DFT results

a learned potential, on slabs that it relaxed and DFT didn't gives Na3Os4O12 (space group Im-3) a weighted surface energy ⟨γ⟩ from the Wulff construction (slabs optimised with an ML potential, not with DFT) of 1.23 J m⁻², a Wulff area fraction of the main facet family from slabs relaxed with a machine-learning potential but not with DFT of 48 %, a Wulff shape flatness (MLIP-relaxed slabs, no DFT relaxation) of 1, a Wulff shape elongation (MLIP-relaxed slabs, no DFT relaxation) of 1 and a Wulff shape sphericity (MLIP-relaxed slabs, no DFT relaxation) of 0.97.

r²SCAN gives a (311) slab of HfZnAl (space group Cmmm, orthorhombic) an E$_{surf}$ of 1.7 J m⁻².

r²SCAN, harmonic predicts that Sc3N2 (space group R-3m) has a softest optical mode frequency at the Γ point (r2SCAN, negative for an unstable mode) of 143 cm-1, a r2SCAN wavenumber of the highest optical mode at Γ excluding the non-analytical term of 526 cm-1, a lowest wavenumber of the cell-doubling phonons calculated with r2SCAN (negative if imaginary) of 33 cm-1, a phonon ω$_{min}$ (r2SCAN, negative if imaginary, else 0) of 0 cm-1, an upper limit of the r2SCAN phonon spectrum of 557 cm-1 and a ⟨ω$_{ph}$⟩ (r2SCAN) of 338 cm-1.

r²SCAN gives a (101) slab of Ca$_{3}$Ga$_{2}$O$_{6}$ (space group I4/mmm, tetragonal) a valence band maximum below the vacuum level of 5.4 eV.

r²SCAN predicts that a (102) slab of AgCuZnSiTe$_{4}$ (space group I$\bar{4}$, tetragonal) has an E$_{surf}$ of 0.4 J m⁻².

r²SCAN predicts that a (112) slab of ThGeO$_{4}$ (space group I4$_{1}$/a, tetragonal) has an E$_{surf}$ of 1.2 J m⁻².

r²SCAN gives NaAl(CO$_{3}$)F$_{2}$ (space group Imma, orthorhombic) a net magnetization of 0.0 μB per atom.

r²SCAN+rVV10 gives a (010) slab of Bi$_{7}$Ge$_{8}$TaTe$_{20}$ (space group Cm, monoclinic) an E$_{surf}$ of 0.5 J m⁻².

r²SCAN predicts that B at an interstitial site ($\mathrm{B_{i}}$) in ZrNbPd$_{6}$ (space group P4/mmm, tetragonal) has a B–host binding energy for a single guest atom of -0.97 eV, a ΔV on adding one B atom of 9.8 Å3 and a ΔM$_{tot}$ of the cell on adding one B atom of -4.47 Bohr magnetons.

r²SCAN+rVV10 predicts that CuHg2AlTe4 (space group Pmn21) has a shear modulus G of 18 GPa and a Young modulus of 49 GPa.

HSE gives NaBC (space group P63/mmc) a HSE06 bulk modulus of 145 GPa, a modulus of rigidity from HSE06 of 118 GPa and an E (HSE06) of 277 GPa.

r²SCAN+rVV10 gives MgIn$_{2}$S$_{4}$ (space group P4$_{1}$22, tetragonal) a shear modulus G of 29 GPa and a Young modulus of 76 GPa.

r²SCAN gives HfZrN2 (space group R-3m) an average volume per atom of 12 Å³ per atom.

r²SCAN+rVV10 gives a (201) slab of KPt$_{4}$Ge$_{2}$ (space group P4$_{2}$/mnm, tetragonal) an electron work function of 3.4 eV.

MS2 predicts that C at an interstitial site ($\mathrm{C_{i}}$) in Sc$_{2}$Zn$_{3}$Ga$_{3}$ (space group Pmmm, orthorhombic) has a C–host binding energy for a single guest atom of -1.52 eV, a ΔV on adding one C atom of 9.9 Å3 and a ΔM$_{tot}$ of the cell on adding one C atom of 0.00 Bohr magnetons.

r²SCANh gives Cd$_{4}$ZnO$_{5}$ (space group R3m, rhombohedral) a computed bandgap of 0.8 eV. In the lab, Cd0.8Zn0.2O (alloy, Fm-3m) shows an optical gap of 2.52 eV (film, Optical gap).